crystal & space group & case & method & remark & result & measured \\
\hline
ordered CdS$_{0.6}$Se$_{0.4}$ (11$\bar{2}$0) surface & #160 & 4.3 Å film & revPBE+D3 & doubtful: it includes the strain energy of another functional's geometry & surface energy 0.46 J/m2 & - \\
orthorhombic zinc silicon nitride (100) surface & #33 & 10.5 Å film & DFT (PBEsol) & - & surface energy 2.08 J/m2 & - \\
YSn$_{3}$ & #221 & - & DFT-LDA & - & a 4.600 angstrom; density 7.594 g/cc; mean nearest-neighbor separation 3.252 angstrom; minimum distance between any two atoms 3.252 angstrom & a = 4.667 Å (experimental value quoted from Kawashima et al.) \\
ordered PbS$_{0.5}$Se$_{0.25}$Te$_{0.25}$ (100) surface & #12 & 14.1 Å film & DFT (PBE) & - & electron affinity (EA) 4.11 eV & - \\
ScCu$_{3}$ (100) surface & #139 & 3.9 Å film & DFT (PBE) & - & WF 3.38 eV & - \\
Hf$_{8}$N$_{5}$ & #115 & - & r2SCAN meta-GGA & - & a 4.485 angstrom; lattice constant c 9.139 angstrom & - \\
Ga4AlP5 & Imm2 & (100) surface, 7.8 Å film & DFT (PBE) & - & ionization potential (IP) 5.46 eV & - \\
CrMnAlSb (001) surface & #4 & 9.9 Å film & optB88-vdW & - & net magnetization 1.18 Bohr magnetons per atom & - \\
WRuP$_{2}$ & #31 & - & PET-MAD-S 1.6 (machine-learned potential) & - & incompressibility 182 GPa & - \\
β-gallium(II) selenide & - & two-dimensional structure, 2 layers & DFT-LDA & - & electron affinity (EA) 4.09 eV & GaSe (phase not stated): electron affinity 3.35 eV \\
TaMoN$_{2}$ & #194 & - & PET-OMat-S (machine-learned potential) & - & elastic stiffness c44 258.6 GPa; VRH Poisson's ratio 0.224; longitudinal sound speed in the polycrystalline material 7.495 km s⁻¹; transverse acoustic velocity v$_{T}$ in polycrystalline form 4.468 km s⁻¹; Debye temperature from elastic wave velocities 672.6 K & - \\
hedenbergite (CaFeSi$_{2}$O$_{6}$) & - & oxygen-site nitrogen (site 1 of 3), 4.17% N & DFT (PBEsol) & - & total spin moment m$_{s}$ of the cell 17 Bohr magnetons; maximum local spin moment 3.723 Bohr magnetons & - \\
ordered Sc$_{0.75}$In$_{0.25}$N & #123 & nitrogen-site carbon (next to 1 In and 5 Sc), 1 in 16 & DFT (PBEsol) & doubtful: the moment doesn't fit the electron count, so bands are partly filled on this k-mesh & total spin moment m$_{s}$ of the cell 0.673 Bohr magnetons; maximum local spin moment 0.175 Bohr magnetons & - \\
ordered PbS$_{0.5}$Se$_{0.5}$ (11$\bar{2}$0) surface & #166 & 6.4 Å film & HSE06 hybrid DFT & doubtful: the step to a band edge, which was taken from another method's bands, may not hold here & WF 4.43 eV & - \\
Hf$_{2}$ZrMoPb$_{2}$ (001) surface & #71 & 22.7 Å film & r2SCAN+SOC & - & WF 4.08 eV & - \\
ordered GaTe$_{0.25}$Se$_{0.25}$S$_{0.5}$ & - & two-dimensional structure & DFT (PBE) & doubtful: the cell and its end members may not have kept one structure & E$_{mix}$ (reference: Ga$_{2}$SeS and Ga$_{2}$TeS sheets of the same type) -0.020 meV per atom & - \\